Computed values

MACE-MPA-0 (machine-learned potential) gives Hg$_{3}$S$_{2}$Se (No. 160) a mean atomic volume of 28.4 Å^3/atom.
PBEsol gives NaTmSe2 (R-3m) a mean atomic volume of 24.6 Å^3/atom.
r2SCAN gives scheelite strontium tungstate (No. 88) a mean atomic volume of 14.8 Å^3/atom.
r2SCAN+rVV10 predicts that Mn$_{3}$NP (No. 63) (NM calculation) has a mean atomic volume of 9.7 Å^3/atom.
r2SCAN predicts that SrCaNi4F12 (C2/m) (-1% biaxial strain in the (001) plane) has a mean atomic volume of 13.1 Å^3/atom.
PBEsol predicts that FeCoPt$_{5}$ (No. 160) (uniaxially strained by +0.5% along [0001]) has a mean atomic volume of 14.1 Å^3/atom.
BEEF-vdW predicts that FeMoSe$_{4}$ (No. 13) has a mean atomic volume of 19.1 Å^3/atom.
HSE12s+SOC predicts that Pb$_{4}$MgS$_{2}$Se$_{3}$ (No. 166) has a mean atomic volume of 26.2 Å^3/atom.
PET-OMAD-S (machine-learned potential) gives LiAgCu$_{4}$Ga$_{2}$S$_{8}$ (No. 38) (+2% isotropic strain within the (010) plane) a mean atomic volume of 18.8 Å^3/atom.
r2SCAN+rVV10 predicts that CrAsSe4 (C2/m) (spins parallel) has a mean atomic volume of 21.9 Å^3/atom.
PBEsol predicts that tetragonal SrZrO3 (I4/mcm) has a mean atomic volume of 13.7 Å^3/atom. Measurements on SrZrO3 (Pnma) find a volume of 13.79 Å³/atom (diffraction).
PBEsol gives niobium dicarbide (No. 191) a mean atomic volume of 8.8 Å^3/atom.
PET-OMat-S (machine-learned potential) predicts that AuMnZrS$_{4}$ (No. 74) has a mean atomic volume of 20.6 Å^3/atom.
PBEsol predicts that HfTaTi$_{2}$O$_{8}$ (No. 12) (+4.5% isotropic strain within the (001) plane) has a mean atomic volume of 11.6 Å^3/atom.
r2SCAN predicts that ScPt5Ga2 (I4/mmm) has a mean atomic volume of 15.3 Å^3/atom.
PET-MAD-S 1.6+D3(BJ) (machine-learned potential) predicts that C6H12S2 (P-1) (at 0.5 GPa) has a mean atomic volume of 9.6 Å^3/atom.
MACE-MPA-0 (machine-learned potential) predicts that Li$_{2}$HgSiS$_{3}$Se (No. 8) has a mean atomic volume of 22.0 Å^3/atom.
r2SCAN predicts that Li3ClI2 (Imm2) has a mean atomic volume of 28.1 Å^3/atom.
TM gives ScAlPAs (No. 109) a mean atomic volume of 18.3 Å^3/atom.
PBEsol predicts that La$_{10}$Ag$_{8}$ZnAu (No. 139) has a mean atomic volume of 26.2 Å^3/atom.
r2SCAN gives MnNiZn6 (I4/mmm) (at 12 GPa) a mean atomic volume of 12.1 Å^3/atom.
PBEsol gives Ag$_{2}$CuAsS$_{4}$ (No. 40) a mean atomic volume of 20.2 Å^3/atom.
MS-B86bl predicts that Ba2AuN (R-3m) has a mean atomic volume of 28.8 Å^3/atom.
vdW-DF-cx predicts that A15 Ta$_{3}$Au (No. 223) has a mean atomic volume of 17.5 Å^3/atom. In experiments on Ta3Au (Pm-3n), the volume is 17.78 Å³/atom (diffraction).